Calculated properties

- Mn2Cr3GaS8 in R-3m, neutral Cr_Mn, calculated in a cell of 28 atoms: DFT (PBEsol) calculated ε(lowest unoccupied) − ε(highest occupied) 0.000 eV
- Fe6Co5Ni in P-3m1, (10-10) facet, 3.4 Å thick film: HSE06 hybrid DFT calculated E_gap 0.0 eV
- Mg3In2SnO8 in Cm, neutral V_Mg (site 1 of 3), calculated in a cell of 28 atoms: AM05 total spin magnetic moment of the cell 2 μB, maximum site-projected spin moment 0.613 μB
- beta-NaFeO2-type zinc germanium nitride, substitutional vanadium impurity at the Ge site, 1/8 substitution: optB86b-vdW+U+SOC total spin magnetic moment of the cell 1 μB, maximum site-projected spin moment 0.993 μB, highest atom-resolved orbital moment mL in absolute value 0.018 μB
- Y3Sb in P1, neutral Y vacancy (14-fold site), 32-atom cell: HSE06 hybrid DFT density of states within about 0.4 eV of the Fermi energy 0.963 states/eV per atom
- LiBa2AgP2 in P-6m2, (11-20) facet, 11.1 Å thick film: SevenNet-0+D3(BJ) (machine-learned potential) surface energy per unit area 0.9 J/m^2
- TaMoN in P4/nmm, (101) facet, 5.7 Å thick film: HSE06 hybrid DFT calculated E_gap 0.0 eV
- MgWRh6 in P4/mmm, neutral V_Rh (site 1 of 2), 32-site supercell, all Δμ = 0 relative to the elemental phases: DFT (PBEsol) formation enthalpy 2.5 eV
- Ru3Rh2CoAl6 in C2/m, Ag_Ru (site 1 of 2), 1/6 substitution: r2SCAN meta-GGA substitutional energy 1.3 eV
- LaRuSn in C2/m, (001) facet, 14.9 Å thick film: BLYP density of states within about 0.2 eV of the Fermi energy 0.496 states/eV per atom
- 2H-WS2 in P63/mmc, sheet, 2 layers: DFT-LDA E_vac − E_CBM 3.8 eV [measured: WS2 (R3m): electron affinity = 3.62 eV (film, 1 layer, inverse photoemission with UPS)]
- ZrZnGa2 in P4/mmm: WC calculated E_gap 0.0 eV
- ZrTa2WC4 in I-4m2: r²SCAN+SOC density of states within about 0.2 eV of the Fermi energy 0.335 states/eV per atom
- Ag3Cu in R-3m: vdW-DF-cx density of states within about 0.2 eV of the Fermi energy 0.270 states/eV per atom
- NaTaN2 in I-42d: HSE06 hybrid DFT calculated minimum direct band gap 3.876 eV
- SnGeSi3 in C2/m, neutral Sn vacancy, 30-atom cell: r2SCAN meta-GGA density of states within about 0.4 eV of the Fermi energy 0.174 states/eV per atom
- Hf3VCo4Si4 in Pm: r2SCAN meta-GGA calculated E_gap 0.0 eV
- Sc4Ta2B3C in P1: r2SCAN meta-GGA average distance from B to its 6 nearest neighbors 2.362 Å
- RbInP in C2/m, (010) facet, 8.3 Å thick film: optPBE-vdW calculated minimum direct band gap 0.667 eV
- scandium monogermanide, (001) film, approximately 10 Å thick, with Lu on the outermost Sc sites: HSE06 hybrid DFT work function φ 2.6 eV
- Ba2Pt4InSn in P-3m1, neutral Sn-on-Pt antisite (next to 3 Pt and 3 Sn), 32-atom cell, from the pure elements: PET-OMat-S (machine-learned potential) formation enthalpy 0.8 eV
- AgAl5 in P4/mmm, Sn substituting for Al (site 1 of 3), 1 in 20: DFT (PBEsol) (remark: doubtful) density of states within about 0.4 eV of the Fermi energy 0.357 states/eV per atom
- BaPdTe, (110) film, about 11 Å thick (on the ordered crystal's own axes): DFT (PBEsol) calculated minimum direct band gap 0.497 eV
- Sc4TiIn5 in P4/mmm: r²SCAN+rVV10 net magnetic moment μ 0.3 μB/atom
- trirutile-type magnesium tantalate, Sc_Ta, 1/8 substitution: r2SCAN meta-GGA (remark: doubtful: the moment doesn't fit the electron count, so bands are partly filled on this k-mesh) total spin magnetic moment of the cell 0.892 μB, maximum site-projected spin moment 0.257 μB
- MnIn2S2Se2 in Cm, Cu_Mn, 1/4 substitution: HSE06 hybrid DFT density of states within about 0.4 eV of the Fermi energy 0.019 states/eV per atom, total spin magnetic moment of the cell 4 μB, maximum site-projected spin moment 4.406 μB
- NbRu3Ge2 in P4/mmm: MACE-MPA-0 (machine-learned potential) wavenumber of the lowest-lying optical phonon at the Brillouin zone centre (negative if imaginary) 69.73 cm-1
- Mg2Si2P3As in C2, Bi_As, 1/8 substitution: PET-OMAD-S (machine-learned potential) substitutional energy 1.3 eV
- cubic strontium titanate: RS-DDH calculated largest gap near EF 3.534 eV, calculated ε(lowest unoccupied) − ε(highest occupied) 3.534 eV [measured: band gap = 3.2 eV (powder, photoelectrochemical photocurrent spectrum)]
- Hf5BN4 in I4/m, Se_N, 1/12 substitution: r2SCAN meta-GGA (remark: doubtful) substitutional energy 4.2 eV
- Ca2Ag in I4/mmm, (100) surface, 5.5 Å film: DFT (PBEsol) surface energy per unit area 0.8 J/m^2
- Cd4HgSSe4 in Imm2: vdW-DF2 (remark: doubtful: the gap is so narrow that the bands may be crossed or inverted) calculated minimum direct band gap 0.063 eV